DFT results

compound, space group, system, experiment, method, remark, result
Al3P2As, -, "(100) film, t_film ≈ 8 Å, surface ∥ parent {110}_cubic", -, DFT (PBEsol), -, a 5.540 angstrom; lattice parameter b 11.76 angstrom; average nearest-neighbor distance 2.354 angstrom; vertical distance between the top and bottom atoms 6.477 angstrom
K2TiF6, "P-3m1, #164", -, volume 14.63 Å³/atom (diffraction), DFT (PBE), -, atomic volume 15.5 Å^3/atom
Pt2Si3, "P63/mmc, #194", "Pt_{Si}⁰ (6-fold site), in the silicon-rich limit, using a cell of 30 atoms", -, DFT (PBE), doubtful: it includes the strain energy of another functional's geometry, defect formation enthalpy ΔH_f 1.34 eV
SnGeSi4, "Cm, #8", -, -, DFT (PBEsol), -, atomic volume 22.6 Å^3/atom
ordered Hf0.25Zr0.75O2, "Pmm2, #25", "Sn_{Zr} (site 1 of 2), substituted fraction x = 1/6", -, DFT (PBEsol), -, a 3.607 angstrom; lattice parameter b 7.111 angstrom; lattice constant c 5.198 angstrom; mean dopant-site bond length (CN = 4) 2.011 angstrom; volumetric strain based on volume per atom 0.837 %
CoNi, P-6m2, "(11-20) surface, 8.6 Å film", -, DFT (PBEsol), -, electronic DOS in a window of about ±0.2 eV centered on the Fermi energy 1.312 states/eV per atom; degree of spin polarisation around E_F -79.61 %; largest local spin magnetic moment μ_spin 1.979 μB
BaTlSiH, "P3m1, #156", "(11-20) face, 9.0 Å thick film", -, DFT (PBEsol), -, surface energy γ 0.72 J/m²
WGeSi, "I4mm, #107", -, -, DFT (PBEsol), -, atomic volume 14.1 Å^3/atom
NaSbO2, "C2/c, #15", "(001) face, 4.4 Å thick film", -, MACE-MPA-0 (machine-learned potential), -, surface energy γ 0.31 J/m²
HfNbCN, "P4/mmm, #123", "(110) face, 6.7 Å thick film", -, DFT (PBE), doubtful, electronic DOS in a window of about ±0.2 eV centered on the Fermi energy 0.440 states/eV per atom
PdIn2, "I4/mmm, #139", -, -, DFT (r2SCAN), -, atomic volume 19.8 Å^3/atom
ordered Sb2Se1.5Te1.5, "C2/m, #12", "(010) face, 4.1 Å thick film", -, DFT (PBEsol), -, electron affinity 3.55 eV
La4Sn2Pb, "I-42d, #122", -, -, SCAN, doubtful: it includes the strain energy of another functional's geometry, formation energy referenced to the I-43d phases of La4Pb3 and La4Sn3 0.012 meV atom⁻¹
AlZn, "P-6m2, #187", "In_{Al}, substituted fraction x = 1/18", -, PBE+D3, doubtful, electronic DOS in a window of about ±0.4 eV centered on the Fermi energy 0.317 states/eV per atom
ordered In0.5Ga0.5S0.5Se0.5, "R3m, #160", "sheet, 1-layer-thick film", -, optB86b-vdW, -, calculated E_g (direct) 1.304 eV
ordered Cd0.5Zn0.5GeO3, "R3, #146", -, -, DFT (PBEsol), -, a 5.071 angstrom; lattice constant c 14.38 angstrom; calculated density 6.517 g/cm^3; average nearest-neighbor distance 1.931 angstrom; mean Ge–neighbor distance (6 nearest neighbors) 1.918 angstrom